DFT results

## NaCl-type aluminum phosphide
GFN1-xTB (tight binding) results
G_Hill: 39.66 GPa
VRH Young's modulus: 103.4 GPa
elastic stiffness constant C11: 159.8 GPa
elastic stiffness constant C12: 51.45 GPa
elastic stiffness constant C44: 32.12 GPa

## GaSiGe2 in P2
PBEsol results
near-Fermi-level density of states (DOS, window half-width ≈ 0.2 eV): 0.354 states/eV per atom
average electron speed at the Fermi level: 10.69 10⁵ m/s

## ScInGaAlO6 in R3, biaxially strained by +3% in the (0001) plane
PBEsol results
length of lattice vector a: 5.324 Å
cell length c: 13.41 Å
ρ: 5.335 g/cm³
mean NN distance: 1.995 Å
min. In–1NN distance: 2.112 Å
maximum distance from In to its first-shell neighbors: 2.328 Å

## Ba2MgF6 in P-3m1
PET-MAD-S 1.6 (machine-learned potential) results
elastic stiffness constant C11: 66.57 GPa
elastic stiffness constant C12: 73.12 GPa
elastic stiffness constant C13: 47.67 GPa
elastic stiffness constant C33: 93.82 GPa
elastic stiffness constant C44: 33.07 GPa

## In2SiGeO7 in Cm, +1.6% uniaxial deformation along [001]
HSE06@PBE results
calculated band gap: 4.20 eV

## Ba2NiB6O12 in R-3
PET-OMat-S (machine-learned potential) results
G_Hill: 35.02 GPa
VRH Young's modulus: 88.38 GPa
elastic stiffness constant C11: 167.6 GPa
elastic stiffness constant C12: 40.57 GPa
elastic stiffness constant C13: 29.17 GPa
elastic stiffness constant C33: 72.19 GPa

## SnSi4Ge5 in Cm, +2.4% uniaxial strain along [001]
HSE06 results
remark: doubtful: the k-points may have missed a band edge, or a crossing of bands
calculated band gap: 0.89 eV

## MgZnGe2O6 in R3
PBE results
calculated band gap: 3.02 eV

## Ga4AsSb3 in P-4m2
PBE results
average volume per atom: 28.5 Å^3/atom

## Lu3Fe6Ni2Al in P6_3/mmc
PBE results
average volume per atom: 14.7 Å^3/atom

## WMoRuCo in Pmmm, lattice parameters set to NbMoRuCo values
PBEsol results
mean NN distance: 2.667 Å
average W-site bond length (12 nearest neighbors): 2.704 Å

## SnGe3O8 in Cmmm
revPBE+D3(BJ) results
electron effective mass: 0.20 m_0

## rock-salt YbSe in Fm-3m, +1% biaxial strain in the (001) plane
PBEsol results
remark: doubtful
mean NN distance: 2.891 Å
min. Yb–1NN distance: 2.891 Å
maximum distance from Yb to its first-shell neighbors: 2.926 Å

## GeSi4 in R3m, -0.75% biaxial strain in the (0001) plane
GFN1-xTB (tight binding) results
calculated E_g (direct): 1.051 eV

## NaNbS2 in P6_3/mmc, biaxially strained by -3.6% in the (10-10) plane
PW91 results
average volume per atom: 17.1 Å^3/atom
experimental value: unstrained NaNbS2 (P63/mmc): volume = 17.81 Å³/atom (diffraction)

## GdScO3 (gadolinium scandate) in Pnma
MS2 results
remark: doubtful
harmonic mean of the directional hole effective masses: 1.077 m_0

## In2SbAs in F-43m
PBEsol results
ρ: 5.687 g/cm³
mean NN distance: 2.688 Å
length of lattice vector a: 12.58 Å

## SiSe2 (silicon diselenide) in P3_121
PET-OMat-S+D3(BJ) (machine-learned potential) results
remark: without LO-TO splitting
ω_max(Γ): 432 1/cm
experimental value: SiSe2 (bulk chain structure of edge-sharing tetrahedra, Ibam): highest zone-centre phonon = 515 cm⁻¹ (Raman)

## SiSSe in P3m1
PET-MAD-S 1.6+D3(BJ) (machine-learned potential) results
elastic stiffness constant C44: 13.77 GPa

## AgCuNiSn in F-43m
LDA results
average volume per atom: 14.5 Å^3/atom

## RbCrTa2O7 in Pmc21
PBE+U results
E_form: -2.86 eV atom⁻¹

## W4S5Se3 in Pm, biaxially strained by -0.5% in the (001) plane
GFN1-xTB (tight binding) results
calculated E_g (direct): 1.528 eV

## B1 strontium selenide, biaxially strained by +3% in the (001) plane
PBEsol results
harmonic mean of the directional hole effective masses: 0.415 m_0
E(ε) − E(0): 17.08 meV per atom
mean in-plane normal stress in the tension-positive convention: 2.885 GPa

## MoSb in P63/mmc
PBEsol results
ρ: 8.675 g/cm³
mean NN distance: 2.702 Å
length of lattice vector a: 4.302 Å
cell length c: 5.199 Å
average Mo-site bond length (8 nearest neighbors): 2.753 Å

## MoCo3 in Pm-3m
PBE results
near-Fermi-level density of states (DOS, window half-width ≈ 0.2 eV): 0.943 states/eV per atom
average electron speed at the Fermi level: 2.263 10⁵ m/s
spin polarisation of the electronic states near the Fermi level: -1.31 %
largest local spin magnetic moment μ_spin: 0.144 μB
G_Hill: 144.6 GPa
VRH Young's modulus: 365.8 GPa

## La2YLuO6 in P3m1, P3m1 configuration, 10% heteroatomic pairs
PBEsol results
remark: doubtful: it includes the strain energy of another functional's geometry
energy difference ΔE with respect to the P3m1 arrangement having 20% dissimilar-atom pairs: -8.598 meV per atom

## hexagonal-diamond Ge in P63/mmc, +1.2% biaxial strain in the (0001) plane
LAK results
E(ε) − E(0): 3.561 meV per atom
mean in-plane normal stress in the tension-positive convention: 1.882 GPa

## BaY2Ta2O9 in I4/mmm, pressurized to 4 GPa
r²SCAN results
average volume per atom: 13.3 Å^3/atom

## ZrMoSiN in R3m
CHGNet 0.3.0 (machine-learned potential) results
average volume per atom: 14.0 Å^3/atom

## β-nickel monoaluminide, pressurized to 2 GPa
PBE results
average volume per atom: 12.0 Å^3/atom
experimental value: NiAl (Pm-3m) at ambient pressure: volume = 11.96 Å³/atom (diffraction)

## TaWO5 in Pmma
PET-OMat-S (machine-learned potential) results
average volume per atom: 12.8 Å^3/atom

## W3MoIr2Cu2 in Pm, biaxially strained by +1.5% in the (010) plane
r²SCAN results
average volume per atom: 14.7 Å^3/atom